Calculated properties

Task: estimate the r2SCAN+D3(BJ) result for Y3SbSe2 [No. 71].
Answer: density of states within about 0.2 eV of the Fermi level 0.414 states/eV per atom

Q: What does HSE06 give for HfTi2Al4 [No. 139] (remark: doubtful: it includes the strain energy of another functional's geometry)?
A: The formation energy is -0.4 eV per atom.

Q: What does r²SCAN give for CsAuF6 (cesium hexafluoroaurate(V)) [No. 148]?
A: The lattice constant c is 7.973 Å, the density is 5.175 g/cm³ and the mean distance to the nearest neighbour is 2.060 Å.
Measurements on it find c = 8 Å (powder XRD).

Q: What does SCAN+rVV10 give for BaSrPtO3 [No. 12]?
A: The computed band gap is 1.0 eV.

Q: What does B1WC give for TiRuAl2 [No. 216] (pressure: 12 GPa) (remark: without LO-TO splitting)?
A: The highest zone-center phonon frequency is 424 cm⁻¹.

Q: What does GGA-PBEsol give for CaNiZn4 [P-6m2]?
A: The resistivity times mean free path, ρλ (in the basal plane) is 13.91 10⁻¹⁶ Ω m², the resistivity times mean free path, ρλ (along c) is 8.404 10⁻¹⁶ Ω m², the Poisson's ratio (Hill average) is 0.293, the longitudinal speed of sound in a polycrystal is 4.741 km/s, the transverse speed of sound in a polycrystal is 2.564 km/s and the elastic Debye temperature is 338.9 K.

Task: estimate the optB88-vdW result for NbGaBr6 [No. 148].
Answer: formation energy -1.1 eV per atom

Q: What does HSEsol give for Mg3Ga [Pm-3m]?
A: The volume is 20 Å³ per atom.

Task: estimate the rev-vdW-DF2 result for ordered Sn0.5Ge0.5O [No. 129] (+1% [100] uniaxial strain).
Answer: energy relative to the unstrained cell 0.027 meV/atom and uniaxial stress, positive in tension 0.225 GPa

Q: What does PET-OMat-S (machine-learned potential) give for TiAg [No. 51] ((010)-plane biaxial strain: +2.4%)?
A: The lowest optical phonon at the zone centre (negative if imaginary) is 82.74 cm⁻¹.

Q: What does CHGNet 0.3.0 (machine-learned potential) give for 3C-BaOsO3 (pressure: 4 GPa) (remark: without LO-TO splitting)?
A: The highest zone-center phonon frequency is 505 cm⁻¹.

Task: estimate the HSE06 result for Nb2V2C3 [R3m].
Answer: computed band gap 0.0 eV

Task: estimate the HSE06 result for KYS2 [No. 166] ((11-20)-plane biaxial strain: +2%).
Answer: volume 27 Å³ per atom
In the lab, unstrained KYS2 (R-3m) shows a volume of 25.54 Å³/atom (293 K, diffraction).

Task: estimate the LDA result for Rb2RuO2Cl4 [I4/mmm] (remark: doubtful).
Answer: hole mass (harmonic mean over directions) 2.387 m_e

Task: estimate the HSE06 result for BeCd2SeTe2 [Imm2].
Answer: computed band gap 1.8 eV

Task: estimate the GGA-PBEsol result for Cd2Hg2ZnS5 [No. 160] (remark: without LO-TO splitting).
Answer: highest zone-center phonon frequency 320 cm⁻¹